First-principles data

With DFT (PBEsol), we obtain for Ba2CaMgN8 in C2, no. 5 a near-Fermi-level density of states (DOS, window half-width ≈ 0.4 eV) of 0.492 states/eV per atom, a Voigt–Reuss–Hill shear modulus of 14.45 GPa, a modulus of elasticity (Hill average) of 39.06 GPa, a highest Gamma-point phonon wavenumber of the calculated cell of 1594 cm^-1, a Hill-averaged Poisson ratio of 0.351 and a polycrystalline longitudinal sound velocity of 3.958 km/s.
When Mn2Sb (P4/nmm) is measured, the formation enthalpy is -0.095 eV per atom (give or take 0.015, at 298 K, by direct synthesis calorimetry). With DFT (PBEsol), we obtain for Mn2Sb in P4/nmm, no. 129 (remark: not the ground state) a heat of formation of 0.14 eV atom⁻¹.
Measurements on Cu2GeSe3 (Imm2) find a = 5.589, c = 5.485 Å (298 K, on the paper's own axes) and a density of 5.57 g/cm³. With r2SCAN meta-GGA, we obtain for orthorhombic Cu2GeSe3 in Imm2 a lattice parameter a of 3.987 angstrom, a lattice constant b of 11.72 angstrom, a unit-cell parameter c of 5.538 angstrom, a crystal density of 5.602 g cm⁻³, a mean distance to the closest neighbouring atom of 2.386 angstrom and a minimum first-shell coordination distance d_min of Se of 2.376 angstrom.
Calculations on Ti6Cd2Cu in Fmmm, no. 69 (+2.25% uniaxial strain along [010], other dimensions held) with HSE06 hybrid DFT yield a theoretical band gap of 0.00 eV.